Calculated properties

C12H4Cl4S4 (space group P21/c), at 4 GPa | rVV10 (remark: doubtful) | hole conductivity effective mass (directional harmonic mean): 4.894 m_0
P8TeSe11 (space group P1) | rev-vdW-DF2 (remark: doubtful) | hole conductivity effective mass (directional harmonic mean): 0.566 m_0
rhombohedral LuZn$_2$SbO$_6$ (space group R3) | TASK | hole conductivity effective mass (directional harmonic mean): 2.821 m_0
InGaTeS5 (space group P1) | DFT (PBEsol) (remark: doubtful) | hole conductivity effective mass (directional harmonic mean): 0.823 m_0
delafossite copper aluminum oxide (space group R-3m), uniaxial [0001] strain of +1% | HSE06 hybrid DFT (remark: doubtful: two programs disagree under PBEsol) | hole conductivity effective mass (directional harmonic mean): 3.022 m_0 [experiment: unstrained CuAlO2 (delafossite 3R, R-3m): hole mass 0.9 m_e (single crystal, in the basal plane, 300 K, ARPES)]
trigonal GeSi$_5$ (space group P-3m1), uniaxial [0001] strain of +2% | r2SCAN meta-GGA | hole conductivity effective mass (directional harmonic mean): 0.201 m_0 | E(ε) − E(0): 4.705 meV/atom | uniaxial stress (+ tensile, − compressive): 3.691 GPa
monoclinic Ge$_2$H$_{12}$B$_2$N$_2$ (space group P2$_1$/c), at 3 GPa | rVV10 | hole conductivity effective mass (directional harmonic mean): 1.274 m_0
hexagonal CaCdPH (space group P6$_3$mc), (0001) in-plane biaxial strain of -2% | DFT-LDA | hole conductivity effective mass (directional harmonic mean): 0.457 m_0
wurtzite zinc sulfide, (11-20) in-plane biaxial strain of +3% | r2SCAN meta-GGA | hole conductivity effective mass (directional harmonic mean): 0.485 m_0 | E(ε) − E(0): 14.78 meV/atom | mean in-plane normal stress in the tension-positive convention: 4.265 GPa [experiment: unstrained ZnS (P63mc): hole mass 0.49 m_e (in the basal plane, top)]
rhombohedral ordered AlP$_{0.4}$As$_{0.4}$Sb$_{0.2}$ (space group R3m) | r2SCAN meta-GGA | hole conductivity effective mass (directional harmonic mean): 0.293 m_0
Li2PdSe2 (space group Cmc21) | rev-vdW-DF2 | hole conductivity effective mass (directional harmonic mean): 0.629 m_0
trigonal MgPb$_5$Se$_2$Te$_4$ (space group P3m1) | r2SCAN meta-GGA | hole conductivity effective mass (directional harmonic mean): 0.256 m_0 | elastic tensor component C$_{11}$: 42.85 GPa | elastic tensor component C$_{12}$: 45.93 GPa | elastic tensor component C$_{13}$: 10.04 GPa | elastic tensor component C$_{33}$: 94.34 GPa
SrSbS4 (space group P-1) | TASK | hole conductivity effective mass (directional harmonic mean): 1.108 m_0
trigonal ordered In$_{0.375}$Ga$_{0.625}$Se$_{0.625}$S$_{0.375}$ (space group P3m1), (0001) in-plane biaxial strain of +0.75% | r²SCAN+D3(BJ) | hole conductivity effective mass (directional harmonic mean): 0.359 m_0 | E(ε) − E(0): 0.916 meV/atom | mean in-plane normal stress in the tension-positive convention: 0.838 GPa
orthorhombic Zr$_2$N$_2$Te (space group Immm) | mBJ | hole conductivity effective mass (directional harmonic mean): 0.749 m_0
monoclinic Li$_2$HgSiS$_3$Se (space group Cc) | OFR2 (remark: doubtful) | hole conductivity effective mass (directional harmonic mean): 0.860 m_0
RaAgSF (space group P4/nmm), +3% uniaxial strain along [001], other dimensions held | TASK | hole conductivity effective mass (directional harmonic mean): 1.072 m_0
Al3GaGe4Se4 (space group C2/m) | HLE16 | hole conductivity effective mass (directional harmonic mean): 0.224 m_0
trigonal Hf$_2$TeSe$_6$ (space group P-31m) | r²SCAN+D3(BJ) | hole conductivity effective mass (directional harmonic mean): 0.533 m_0
wurtzite cadmium telluride (space group P6$_3$mc), (10-10) in-plane biaxial strain of -0.8% | GLLB-SC | hole conductivity effective mass (directional harmonic mean): 0.261 m_0 [experiment: unstrained CdTe (F-43m): hole mass 0.72 m_e]
FeSbTe (space group P21/c), +0.75% uniaxial strain along [100] | DFT (PBEsol) | hole conductivity effective mass (directional harmonic mean): 0.637 m_0 | E(ε) − E(0): 0.677 meV/atom | uniaxial stress (+ tensile, − compressive): 1.497 GPa
rhombohedral As$_2$SSe$_2$ (space group R-3m), under uniaxial strain of +2.4% in the [11-20] direction, other dimensions fixed | r²SCAN+D3(BJ) | hole conductivity effective mass (directional harmonic mean): 0.354 m_0 | E(ε) − E(0): 4.837 meV/atom | uniaxial stress (+ tensile, − compressive): 2.929 GPa
LaScO3 (space group P2/c) | HSE06 hybrid DFT (remark: doubtful) | hole conductivity effective mass (directional harmonic mean): 2.146 m_0
hexagonal plutonium trichloride (space group P6$_3$/mmc) | r2SCAN meta-GGA (remark: doubtful) | hole conductivity effective mass (directional harmonic mean): 3.795 m_0
trigonal KMgBiCl$_6$ (space group P312), at 3 GPa | DFT (PBEsol) | hole conductivity effective mass (directional harmonic mean): 2.277 m_0
orthorhombic Rb$_2$Ag$_2$TiSe$_4$ (space group C222) | DFT (PBEsol) | hole conductivity effective mass (directional harmonic mean): 0.688 m_0 | median photon energy of the optical transitions: 4.360 eV
triclinic As$_4$SeO$_7$ (space group P-1) | rev-vdW-DF2 | hole conductivity effective mass (directional harmonic mean): 1.736 m_0
hexagonal Mg$_2$ZnBN$_3$ (space group P6$_3$/mmc), (0001) in-plane biaxial strain of -1.5% | GLLB-SC | hole conductivity effective mass (directional harmonic mean): 0.491 m_0
orthorhombic BaSr$_3$O$_3$ (space group Imm2), +1% (001) biaxial strain, out-of-plane dimension fixed | BEEF-vdW | hole conductivity effective mass (directional harmonic mean): 0.564 m_0
orthorhombic MgLaScO$_4$ (space group Aem2) | r2SCAN meta-GGA (remark: doubtful) | hole conductivity effective mass (directional harmonic mean): 2.157 m_0
fcc argon, at 1.5 GPa | HSE06+D3 (remark: doubtful) | hole conductivity effective mass (directional harmonic mean): 2.114 m_0
cubic potassium hexabromotellurate (space group Fm-3m), uniaxial [001] strain of -1% | r2SCAN meta-GGA (remark: doubtful) | hole conductivity effective mass (directional harmonic mean): 1.469 m_0